Calculated properties

[DFT (LDA)] Cs1 H1 Sn1 in Ama2, shear strain of +2.25% between the [010] and [100] directions: frequency of the lowest Γ-point optical mode (negative values denote imaginary frequencies) = 44.53 cm⁻¹
[DFT (LDA)] Bi1 Ir1 Ti1 in F-43m (remark: doubtful): electron band mass = 0.65 m_0
[DFT (PBEsol)] As1 F5 O1 Rb2 in I4mm, biaxial ε∥ = +1%, (110) plane: εs = 5.9
[PET-MAD-S 1.6 (machine-learned potential)] Cd5 S2 Se2 Te1 in Imm2: bulk modulus B = 50 GPa
[r2SCAN+D3(BJ)] Pt1 S4 Se2 V2 in C2/m: atomic volume = 18.3 Å³/atom
[PBEsol+U] chalcopyrite zinc tin arsenide: atomic volume = 24.8 Å³/atom [measured: volume 25.04 Å³/atom (diffraction)]
[DFT (PBEsol)] Ba1 Hg1 O2 in P63/mmc: E_form = -1.69 eV/atom
[sX-LDA] Bi1 Hf2 Na1 O6 in Imm2: calculated minimum direct band gap = 4.276 eV
[DFT (r2SCAN)] Mg1 O4 Zn3 in R-3m: atomic volume = 9.6 Å³/atom
[hybrid DFT (HSE06)] Nb2VMn in Fm-3m: ⟨vF⟩ = 4.733 10⁵ m/s, elastic stiffness coefficient c11 = 315.8 GPa, elastic stiffness coefficient c12 = 163.2 GPa, elastic stiffness coefficient c44 = -12.44 GPa
[DFT (r2SCAN)] As1 O5 Ta1 in P4/nmm, uniaxially strained by -3.6% along [110] (remark: doubtful: two programs disagree under PBEsol): shortest O nearest-neighbour distance = 1.667 Å, longest O–X distance (X = first-shell neighbor) = 2.180 Å
[optB88-vdW] Au2 Mo1 Nb2 in I4/mmm (remark: doubtful: it includes the strain energy of another functional's geometry): E_form = -0.15 eV/atom
[HSEsol] SrPtCuZn in R3m: calculated band gap Eg = 0.00 eV
[r2SCAN+rVV10] Se2 Ta1 Te2 W1 in P3m1, biaxial ε∥ = +1%, (0001) plane: a-axis lattice constant = 3.526 Å, cell parameter along the c axis = 13.56 Å, crystal density = 8.842 g/cc, mean distance to the closest neighbouring atom = 2.638 Å, shortest Se nearest-neighbour distance = 2.572 Å, longest Se–X distance (X = first-shell neighbor) = 2.585 Å
[DFT (PBEsol)] Ti1 W2 in Cmme: density of states N(E) averaged over approximately EF ± 0.2 eV = 1.077 states/eV per atom, intraband plasma frequency ωp (isotropic average) = 5.348 eV, direction-averaged resistivity scaling figure of merit (ρ0λ) = 8.327 10⁻¹⁶ Ω m²
[DFT (PBEsol)] C1 Cu1 Nb2 S2 in P3m1, (11-20) biaxial strain, ε∥ = -1.5%, ε⊥ = 0 (remark: without LO-TO splitting): top zone-centre optical mode = 671 cm⁻¹
[EAM (force field)] Ag8 Cu1 Ni1 in Cmmm, biaxial ε∥ = +1.5%, (001) plane (remark: without LO-TO splitting): top zone-centre optical mode = 194 cm⁻¹
[GW (G0W0 from r2SCAN)] Cd1 Se4 Zn3 in Amm2: calculated band gap Eg = 2.32 eV [measured: Cd1 Se4 Zn3 (alloy, F-43m): band gap 2.46 eV (film, 15 K, photoluminescence)]
[hybrid DFT (HSE06)] Ag1 Pt1 Ti2 in P4/mmm: density of states N(E) averaged over approximately EF ± 0.2 eV = 0.880 states/eV per atom, ⟨vF⟩ = 4.626 10⁵ m/s
[DFT (r2SCAN)] Hf2ZnGa in Fm-3m: calculated band gap Eg = 0.00 eV
[DFT (LDA)] Ge1 S8 Sn3 in C2 (remark: doubtful: it relaxed to a cell whose proportions differ from the given one's by over 8%): atomic volume = 24.3 Å³/atom
[optPBE-vdW] WAlS4 in Cmmm: frequency of the lowest Γ-point optical mode (negative values denote imaginary frequencies) = -143.8 cm⁻¹
[rVV10] 1T-vanadium disulfide in P-3m1: net spin moment = 0.19 μB/atom
[GFN1-xTB (tight binding)] Al1 Ga1 In1 P3 in Cc: frequency of the lowest Γ-point optical mode (negative values denote imaginary frequencies) = 60.14 cm⁻¹